{"formula": "intermetallic MnFePtNi5", "sg": "Immm", "xc": "DFT-LDA", "remark": "doubtful: it includes the strain energy of another functional's geometry", "heat of formation [eV per atom]": -0.07}
{"formula": "ordered Cd0.5Hg0.5S", "sg": "P-4m2", "xc": "r2SCAN meta-GGA", "heat of formation [eV per atom]": -0.52}
{"formula": "Au2O3 (digold trioxide)", "sg": "Fdd2", "xc": "SevenNet-l3i5 (machine-learned potential)", "heat of formation [eV per atom]": -0.03, "experiment": "formation enthalpy -0.027 eV per atom (by differential scanning calorimetry)"}
{"formula": "Ti8Al4CN3", "sg": "P-3m1", "xc": "PET-OMat-S (machine-learned potential)", "heat of formation [eV per atom]": -1.08}
{"formula": "Pt2LiIn", "sg": "P4/mmm", "xc": "r2SCAN meta-GGA", "remark": "doubtful: it includes the strain energy of another functional's geometry", "heat of formation [eV per atom]": -0.68}
{"formula": "Ge2ZrSnO6", "sg": "Fm-3m", "xc": "MACE-MPA-0 (machine-learned potential)", "heat of formation [eV per atom]": -1.65}
{"formula": "Fe3AlSi (iron aluminum silicide)", "sg": "Pm-3m", "xc": "r2SCAN meta-GGA", "remark": "doubtful: it includes the strain energy of another functional's geometry", "heat of formation [eV per atom]": 0.60}
{"formula": "In3GaAs3Bi", "sg": "Amm2", "xc": "PET-OMat-S (machine-learned potential)", "heat of formation [eV per atom]": -0.11}
{"formula": "GeBiSbTe4", "case": "free-standing 2D crystal", "xc": "PET-MAD-S 1.6 (machine-learned potential)", "heat of formation [eV per atom]": -0.14}
{"formula": "TaPtSe4 (tantalum platinum selenide)", "sg": "P2/m", "xc": "PET-MAD-S 1.6 (machine-learned potential)", "remark": "doubtful: it includes the strain energy of another functional's geometry", "heat of formation [eV per atom]": -0.57}
{"formula": "ordered Ge0.5SiSn0.5C", "sg": "P3m1", "xc": "SevenNet-0 (machine-learned potential)", "heat of formation [eV per atom]": 0.40}
{"formula": "PbGeBr6", "sg": "P312", "xc": "r2SCAN+D3(BJ)", "heat of formation [eV per atom]": -0.88}
{"formula": "CGeSi14", "sg": "P-42m", "xc": "MACE-MPA-0 (machine-learned potential)", "heat of formation [eV per atom]": 0.10}
{"formula": "Hf3NbO8", "sg": "P-4m2", "xc": "SCAN", "remark": "doubtful: it includes the strain energy of another functional's geometry", "heat of formation [eV per atom]": -3.52}
{"formula": "hexagonal tantalum diboride", "xc": "DFT (PBEsol)", "heat of formation [eV per atom]": -0.70, "experiment": "formation enthalpy -188.7 kJ/mol (298 K, fluorine bomb calorimetry)"}
{"formula": "HfV2WN2 (hafnium vanadium tungsten nitride)", "sg": "P4mm", "xc": "DFT (PBEsol)", "heat of formation [eV per atom]": -0.87}